Experimentally, CsOs2O6 (Fd-3m) has a Debye temperature of 232 K (β-pyrochlore). CsOs2O6 in Fd-3m was studied in AM05, where its P-wave velocity equals 5.83 km s⁻¹, its transverse sound velocity equals 3.40 km s⁻¹ and its Debye characteristic temperature equals 460 K. Within revPBE, indium monobromide (InBr) in Cmcm (remark: it relaxed far from the starting structure; of the electrons alone, at long wavelengths) is found to have an optical index n of 1.83 and an optical anisotropy Δn of 0.451. As measured, SmBiW2O9 (Pnma) has a volume of 14.09 Å³/atom (293 K, diffraction). Within vdW-DF-cx, SmBiW2O9 in Pnma is found to have a volume of 14 Å3/atom. As measured, Ni2MnIn (Fm-3m) has a saturation moment per atom of 1.11 μB (L2_1). Ni2MnIn in Fm-3m was studied in DFT-PBEsol, where its magnetic moment per atom equals 1.0 μB/atom.